{"compound": "wurtzite MgSe", "space_group": "P63mc, No. 186", "system": "at 3 gigapascals", "lab value": "MgSe (zinc blende, F-43m) at ambient pressure: band gap 4.05 eV (300 K)", "method": "HSE06@PBE", "theoretical VBM–CBM gap [eV]": 3.8}
{"compound": "Heusler LiPd2Ge", "space_group": "Fm-3m", "system": "-1% uniaxial strain along [001]", "lab value": "unstrained LiPd2Ge (Fm-3m): band gap 0 eV (a metal, no gap)", "method": "PBEsol", "theoretical VBM–CBM gap [eV]": 0.0}
{"compound": "Al2InAs3", "space_group": "I-4m2, No. 119", "method": "PBE", "theoretical VBM–CBM gap [eV]": 0.8}
{"compound": "GaBP2", "space_group": "R3m, No. 160", "system": "ε = +4.5% along [11-20], all other strain components zero", "method": "PBE", "theoretical VBM–CBM gap [eV]": 0.3}
{"compound": "CdKP", "space_group": "P4/nmm, No. 129", "method": "mBJ", "theoretical VBM–CBM gap [eV]": 1.8}
{"compound": "zinc blende SiC", "lab value": "band gap 2.36 eV (3C, 300 K)", "method": "PBE", "theoretical VBM–CBM gap [eV]": 1.4}
{"compound": "ordered Cd0.5Zn0.5Te", "space_group": "P-4m2, No. 115", "method": "GW (G₀W₀@PBEsol)", "theoretical VBM–CBM gap [eV]": 1.6}
{"compound": "BN", "space_group": "P-6m2, No. 187", "system": "+1.5% biaxial strain parallel to (0001)", "lab value": "unstrained BN (P-6m2): optical gap 6.04 eV (deep-UV cryogenic micro-photoluminescence of the exciton)", "method": "PBE0@PBE", "theoretical VBM–CBM gap [eV]": 6.3}